## TaNb3N4 (space group No. 187), -0.75% biaxial strain in the (0001) plane
PBE results
volume per atom: 11 A^3/atom

## FeCoB (space group No. 57), +0.75% uniaxial strain along [001]
MACE-MPA-0 (machine-learned potential) results
volume per atom: 9 A^3/atom

## ZrTi2Mo2N5 (space group C2/m), -3% biaxial strain in the (001) plane
r2SCAN results
volume per atom: 10 A^3/atom

## diamond-cubic Ge (space group Fd-3m)
PBEsol results
volume per atom: 23 A^3/atom
measured: volume 22.64 Å³/atom (298 K, diffraction)

## TaTeF2 (space group P4/mmm)
WC results
volume per atom: 22 A^3/atom

## CrMnB8 (space group C2/m)
PBEsol results
volume per atom: 7 A^3/atom

## W2SSe2Te (space group No. 156), P3m1 order with 0% unlike pairs
rev-vdW-DF2 results
volume per atom: 21 A^3/atom

## Sm2AuAgSb4 (space group No. 115)
PET-OMat-S (machine-learned potential) results
remark: not the ground state
volume per atom: 25 A^3/atom

## ZnS (space group No. 156)
SevenNet-0 (machine-learned potential) results
volume per atom: 20 A^3/atom
measured: ZnS (4-layer polytype, P63mc): volume 19.81 Å³/atom (diffraction)

## ScGa2AlN4 (space group No. 35)
MACE-MPA-0 (machine-learned potential) results
volume per atom: 10 A^3/atom

## fluorite-type CoSi2 (space group No. 225)
PW91 results
volume per atom: 13 A^3/atom
measured: volume 12.87 Å³/atom (diffraction)

## spinel CdCr2S4 (space group Fd-3m), +1.5% biaxial strain in the (001) plane
PBE results
volume per atom: 20 A^3/atom
measured: unstrained CdCr2S4 (Fd-3m): volume 19.05 Å³/atom (diffraction)

## tetragonal PbTiO3, -1.6% biaxial strain in the (001) plane
PBE results
remark: doubtful: it relaxed to a cell whose proportions differ from the given one's by over 8%
volume per atom: 14 A^3/atom
measured: unstrained PbTiO3 (P4mm): volume 12.68 Å³/atom (298 K, diffraction)

## 2H-WSe2, -1.2% biaxial strain in the (0001) plane
r²SCAN+rVV10 results
volume per atom: 20 A^3/atom
measured: unstrained WSe2 (P63/mmc): volume 20.15 Å³/atom (diffraction)

## HfZrSi2S8 (space group No. 119)
PBE results
volume per atom: 21 A^3/atom

## K2BiSbO6 (space group No. 146), -4.5% biaxial strain in the (10-10) plane
PBE results
volume per atom: 16 A^3/atom

## fcc Co
PBEsol results
volume per atom: 10 A^3/atom
measured: volume 11.13 Å³/atom (diffraction)

## Pb4S3Se (space group No. 166), -4.5% biaxial strain in the (0001) plane
r2SCAN results
volume per atom: 26 A^3/atom

## Ba2SrSeO6 (space group No. 148)
PBEsol results
volume per atom: 15 A^3/atom

## TeMoO6 (space group P4/mmm), at 7.5 GPa
r2SCAN results
volume per atom: 13 A^3/atom

## Ca2Cr6P5 (space group No. 139)
PBE results
volume per atom: 15 A^3/atom

## In4Te2SeS (space group No. 119), +3% biaxial strain in the (001) plane
PET-MAD-S 1.6 (machine-learned potential) results
volume per atom: 28 A^3/atom

## Zr2CN (space group R-3m)
r2SCAN results
volume per atom: 13 A^3/atom

## rutile SnO2 (space group P42/mnm), -0.8% uniaxial strain along [001]
MACE-MPA-0 (machine-learned potential) results
volume per atom: 13 A^3/atom
measured: unstrained SnO2 (P42/mnm): volume 11.91 Å³/atom (diffraction)